First-principles data

When the point defect Hf$_{\mathrm{Ca}}$ in ZnRuCa (space group C2/m) (1 in 12) is calculated with DFT (PBEsol), the density of states within about 0.4 eV of the Fermi energy is 0.661 states/eV per atom.
We ran PET-OMat-S (machine-learned potential) on NiPtFe$_2$ (space group I4/mmm) and found that its bulk modulus K is 176 GPa.
When IrN$_2$ (space group P2$_1$/c) is calculated with DD-RSH-CAM, the calculated largest energy gap near the Fermi level is 0.913 eV and the calculated electronic gap between occupied and empty levels is 0.913 eV.
When the point defect Ge$_{\mathrm{Si}}$ in La$_5$Si$_2$Sb (space group Fmmm) (1 in 8) is calculated with HSEsol+SOC, the density of states within about 0.4 eV of the Fermi energy is 0.942 states/eV per atom.
When the neutral point defect N$_{\mathrm{C}}$ in NaHCN$_2$ (space group Pbcm) (40-atom cell) is calculated with BLYP, the M$_{tot}$ per cell is 1 μ_B and the maximum local spin moment is 0.361 μ_B.
We ran HSE06 hybrid DFT on Ir2Sn3 (space group C2/c) and found that its density of states within about 0.2 eV of the Fermi energy is 0.263 states/eV per atom.
When Al$_5$AgNi$_4$(101) (space group P4/mmm) (11.3 Å film) is calculated with TM, the density of states within about 0.2 eV of the Fermi energy is 0.463 states/eV per atom.
We ran DFT-LDA on SnSSe (space group I2$_1$2$_1$2$_1$) and found that its calculated largest energy gap near the Fermi level is 1.520 eV and its calculated electronic gap between occupied and empty levels is 1.520 eV. When SnSSe (alloy, P-3m1) is measured, the band gap is 1.59 eV (nanostructure, diffuse reflectance).
We ran r2SCAN meta-GGA on the neutral point defect Co$_{\mathrm{Pt}}$ (next to 4 Co, 1 Cu and 7 Pt) in Cu$_2$Pt$_3$Co (space group Pmm2) (36-atom cell, from the pure elements) and found that its formation enthalpy is -0.01 eV.
When GaPd$_8$Ge$_2$ (space group Immm) is calculated with DFT (PBEsol), the density of states within about 0.4 eV of the Fermi energy is 0.361 states/eV per atom.
When Bi substituting for Se (next to 4 Cd) in Cd3ZnS2Se2 (space group P3m1) (1 in 8) is calculated with HSE06 hybrid DFT, the calculated largest energy gap near the Fermi level is 0.251 eV and the calculated electronic gap between occupied and empty levels is 0.000 eV.
When the point defect Ta$_{\mathrm{Pu}}$ in GaNiPu (space group P31m) (1 in 9) is calculated with rVV10 (remark: not the ground state; doubtful: it includes the strain energy of another functional's geometry), the substitution energy is 1.07 eV.
When the (010) surface of Y6Au5Sn (space group Cmmm) (7.6 Å film) is calculated with HISS, the work function is 3.40 eV.
When the point defect Si$_{\mathrm{As}}$ (next to 6 Nb) in NbTaCAs (space group P$\bar{6}$m2) (1 in 8) is calculated with HSE06 hybrid DFT, the density of states within about 0.4 eV of the Fermi energy is 0.267 states/eV per atom.
We ran optB88-vdW on Pd(111) (4.5 Å film) and found that its work function is 5.36 eV. As measured, it has a work function of 5.55 eV ((111) face).
When CoUP$_2$ (space group P4/nmm) is calculated with MACE-MPA-0 (machine-learned potential), the atomic volume is 15.8 Å³ per atom.
We ran r2SCAN+D3(BJ) on ordered Si$_{0.25}$Ge$_{0.75}$S$_2$ (space group I$\bar{4}$2m) and found that its theoretical density is 3.196 g/cm³, its nearest-neighbor distance averaged over all atoms is 2.194 Å, its cell parameter a is 4.867 Å, its c-axis length is 22.04 Å, its avg. distance from Ge to its 4 NNs is 2.233 Å and its avg. distance from Si to its 4 NNs is 2.145 Å.
We ran r2SCAN+SOC on AuCuNi3Sn2 (space group P1) and found that its density of states within about 0.4 eV of the Fermi energy is 0.637 states/eV per atom.
We ran PET-OMat-S (machine-learned potential) on rhombohedral Sb and found that its atomic volume is 32.0 Å³ per atom. As measured, it has a volume of 30.20 Å³/atom (diffraction).
When HfGeO$_4$ (space group I4$_1$/amd) is calculated with MS2, the atomic volume is 11.4 Å³ per atom. In the lab, HfGeO4 (I41/a) shows a volume of 10.34 Å³/atom (diffraction).
When the point defect Ge$_{\mathrm{Si}}$ in Y$_6$Si$_2$SbTe$_3$ (space group P$\bar{1}$) (1 in 6) is calculated with r2SCAN meta-GGA, the cell parameter a is 4.280 Å, the b is 8.690 Å, the c-axis length is 9.666 Å, the doped-site bond distance d$_{avg}$, averaged over the 6 nearest neighbours is 2.904 Å and the relative variation of the volume per atom is 0.094 %.
When Zr$_8$NO$_3$ (space group C2/m) is calculated with DFT (PBEsol), the density of states within about 0.4 eV of the Fermi energy is 0.547 states/eV per atom.
We ran DFT-LDA on the neutral point defect V$_{\mathrm{S}}$ (next to 3 Al and 1 Ga) in a sheet of AlGaS$_3$ (20-atom cell) (remark: doubtful) and found that its ionization potential is 6.16 eV.
We ran r2SCAN meta-GGA on BaSn3S4 (space group Pm) and found that its calculated largest energy gap near the Fermi level is 1.084 eV and its calculated electronic gap between occupied and empty levels is 1.084 eV.